First-principles data

1. BiCaClO2 in No. 11: G0W0 with spin-orbit coupling calculated band gap 5.08 eV
2. BaCrSiS4 in I-4: r2SCAN+rVV10 calculated band gap 1.27 eV
3. B2F2O3Pb in No. 157: r2SCAN+rVV10 calculated band gap 5.91 eV
4. LiHoF4 in I41/a: HSE06 hybrid DFT (remark: 4f levels left out) calculated band gap 10.21 eV
5. C2CrO6Rb in No. 148: r2SCAN meta-GGA calculated band gap 2.88 eV
6. Br3I3K3La in No. 146: r2SCAN+rVV10 calculated band gap 3.95 eV
7. double perovskite O6Sr2TaY: DFT (PBE) calculated band gap 3.90 eV [measured: band gap 4.7 eV (powder, diffuse reflectance)]
8. GeLi2O3 in No. 36: r2SCANh calculated band gap 5.48 eV [measured: optical gap 6.0 eV]
9. titanite-type CaGe2O5 in No. 15: DD-r2SCANH with spin-orbit coupling calculated band gap 6.12 eV
10. Br6GeTi in No. 157: HSE06+D3 calculated band gap 1.91 eV
11. Br3GeTl in No. 160: HSE06 hybrid DFT calculated band gap 1.27 eV
12. BBe2MgO12P3 in No. 1: HSE06 hybrid DFT calculated band gap 7.54 eV